Simulation summary

r2SCAN run on LaTaN₃ in P2₁/c, #14 finished: computed smallest direct band-gap energy Eg,dir = 0.86 eV
r2SCAN+U run on Li4Mn3Ti2O10 in P-1 finished: computed smallest direct band-gap energy Eg,dir = 1.23 eV
r2SCAN+rVV10 run on GeSeS in P2₁/c, #14 finished: computed smallest direct band-gap energy Eg,dir = 2.26 eV
HSE06 run on SrZn₂O₃ in P2₁2₁2₁, #19 finished: computed smallest direct band-gap energy Eg,dir = 3.02 eV
r2SCAN+rVV10 run on hexagonal GaS finished: computed smallest direct band-gap energy Eg,dir = 2.22 eV [measured: smallest direct gap = 3.05 eV]
HSE06 run on Ga₃AlN₄ in Cm, #8 finished: computed smallest direct band-gap energy Eg,dir = 3.71 eV, computed band-gap energy (incl. SOC) = 3.70 eV [measured: Ga3AlN4 (alloy, P63mc): band gap = 3.95 eV (film, 106 nm, 300 K, spectroscopic ellipsometry)]
HSE06 run on SnTe in Cmcm finished: computed smallest direct band-gap energy Eg,dir = 0.86 eV [measured: SnTe (Fm-3m): band gap = 0.3 eV (0 K)]
HSE06 run on HfS₂I₂ in C2/m, #12 finished: computed smallest direct band-gap energy Eg,dir = 2.46 eV
HSE06 run on Si₂Se in P2₁2₁2, #18 finished: computed smallest direct band-gap energy Eg,dir = 0.62 eV
HSE06 run on NaCd₄P₃ in R3̄m, #166 finished: computed smallest direct band-gap energy Eg,dir = 0.65 eV
HSE06 run on NaCa2PrF8 in I4/mmm (remark: 4f levels left out) finished: computed smallest direct band-gap energy Eg,dir = 9.24 eV
HSE06 run on Ca₃ZnO₄ in Cm, #8 finished: computed smallest direct band-gap energy Eg,dir = 3.78 eV, volumetric mass density = 3.38 g/cm3, decomposition energy ΔEd (compound minus competing phases) = 130 meV atom⁻¹
r2SCANh run on KLuO₂ in R3̄m, #166 finished: computed smallest direct band-gap energy Eg,dir = 5.24 eV, computed band-gap energy (incl. SOC) = 5.13 eV, volumetric mass density = 6.73 g/cm3, decomposition energy ΔEd (compound minus competing phases) = -168 meV atom⁻¹
HSE06 run on MgCdZn2O4 in I-42m finished: computed smallest direct band-gap energy Eg,dir = 2.48 eV, computed band-gap energy (incl. SOC) = 2.47 eV
HSE06 run on alpha-SrAl₂O₄ finished: computed smallest direct band-gap energy Eg,dir = 6.09 eV [measured: band gap = 6.5 eV]
HSE06 run on KSmS₂ in R3̄m, #166 (remark: 4f levels left out) finished: computed smallest direct band-gap energy Eg,dir = 3.79 eV
HSE06 run on MnTaO4 in P21/c finished: computed smallest direct band-gap energy Eg,dir = 2.98 eV, computed band-gap energy (incl. SOC) = 2.90 eV
HSE06 run on Cu₂MgSnSe₄ in I4̄2m, #121 finished: computed smallest direct band-gap energy Eg,dir = 1.04 eV, volumetric mass density = 5.01 g/cm3, decomposition energy ΔEd (compound minus competing phases) = -5 meV atom⁻¹ [measured: density = 5.197 g/cm³ (tetragonal, polycrystal, calculated from X-ray cell)]
HSE06 run on wurtz-stannite Li₂CdGeO₄ finished: computed smallest direct band-gap energy Eg,dir = 4.36 eV, volumetric mass density = 4.67 g/cm3, decomposition energy ΔEd (compound minus competing phases) = -41 meV atom⁻¹
HSE06 run on Tl₂CeCu₂S₄ in C2/m, #12 finished: computed smallest direct band-gap energy Eg,dir = 1.79 eV, volumetric mass density = 6.42 g/cm3, decomposition energy ΔEd (compound minus competing phases) = 30 meV atom⁻¹
HSE06 run on SrGa4Se7 in Pc finished: computed smallest direct band-gap energy Eg,dir = 2.63 eV
HSE06 run on AgGaO₂ in Pna2₁, #33 finished: computed smallest direct band-gap energy Eg,dir = 1.94 eV [measured: band gap = 2.1 eV (β)]
HSE06 run on K₃SmO₃ in Imma, #74 (remark: 4f levels left out) finished: computed smallest direct band-gap energy Eg,dir = 2.59 eV
r2SCAN+rVV10 run on MgCN₂ in R3̄m, #166 finished: computed smallest direct band-gap energy Eg,dir = 5.14 eV
HSE06 run on Pb₄Zr₃TeO₁₃ in R3m, #160 finished: computed smallest direct band-gap energy Eg,dir = 3.37 eV, computed band-gap energy (incl. SOC) = 2.46 eV
HSE06 run on InAsSe in Pnma, #62 finished: computed smallest direct band-gap energy Eg,dir = 1.20 eV
HSE06 run on stannite CuZn₂GaS₄ finished: computed smallest direct band-gap energy Eg,dir = 2.58 eV, computed band-gap energy (incl. SOC) = 2.58 eV, volumetric mass density = 4.18 g/cm3, decomposition energy ΔEd (compound minus competing phases) = 2 meV atom⁻¹
HSE06 run on Ag₃PSe₄ in Pmn2₁, #31 finished: computed smallest direct band-gap energy Eg,dir = 1.31 eV, volumetric mass density = 5.50 g/cm3, decomposition energy ΔEd (compound minus competing phases) = -21 meV atom⁻¹
HSE06 run on Cu₂CdIn₂Se₅ in C222₁, #20 finished: computed smallest direct band-gap energy Eg,dir = 0.90 eV, volumetric mass density = 5.59 g/cm3, decomposition energy ΔEd (compound minus competing phases) = 4 meV atom⁻¹
HSE06 run on CaSe in F-43m finished: computed smallest direct band-gap energy Eg,dir = 4.22 eV, computed band-gap energy (incl. SOC) = 4.03 eV [measured: CaSe (Fm-3m): band gap = 3.85 eV; CaSe (NaCl type, Fm-3m): smallest direct gap = 4.9 eV (single crystal, 2 K, direct gap at X point)]
HSE06 run on orthorhombic CaF₂ finished: computed smallest direct band-gap energy Eg,dir = 9.94 eV [measured: CaF2 (Fm-3m): smallest direct gap = 12.1 eV (far-UV reflectance)]
HSE06 run on In₄Se₃ in Pnnm, #58 finished: computed smallest direct band-gap energy Eg,dir = 0.62 eV [measured: band gap = 0.65 eV (approximate)]